Formula; Space group; Case; observed; Theory; Remark; Theoretical band gap [eV]
Bi2In2Au5; P-3m1, No. 164; -; -; WC; -; 0.00
HgCd4S4Te; Cm, No. 8; (001) plane strained biaxially by +0.8%; -; DFT-HSE06; -; 1.04
Pb2MgCaP4; Ama2, No. 40; -; -; DFT-HSE06; -; 0.00
SnHf2SSe5; Cm, No. 8; -; -; HSE06+D3(BJ); -; 0.69
Fe5B2Si; I4/mcm; +1.6% uniaxial strain along [100]; unstrained Fe5B2Si (I4/mcm): band gap = 0 eV (metallic, no gap); DFT-PBEsol; -; 0.00
Cu3RuTi4; Pmm2, No. 25; -; -; MGGAC; -; 0.00
Fe2RuV; P4/mmm, No. 123; -; -; r2SCAN+SOC; doubtful; 0.00
InAgS2; R-3m, No. 166; -; InAgS2 (phase not stated): band gap = 1.9 eV (300 K, thermal gap); DFT-r2SCAN; -; 0.40
Mg4ZnSeTe4; Cm; +2.25% biaxial strain in the (001) plane, other dimensions held; -; DD-r2SCANH; -; 3.27
AgH4C2N3Se2; P21/c, No. 14; lattice parameters set to AgH4C2N3S2 values; -; GW (G0W0 from PBEsol); -; 3.12
BiGaCd2O6; R3, No. 146; lattice parameters set to Mg2GaBiO6 values; -; TPSSh; -; 1.49
MnGdSi; P4/nmm, No. 129; (100) plane strained biaxially by +1%; -; PBEsol+DMFT; 4f levels left out; 0.00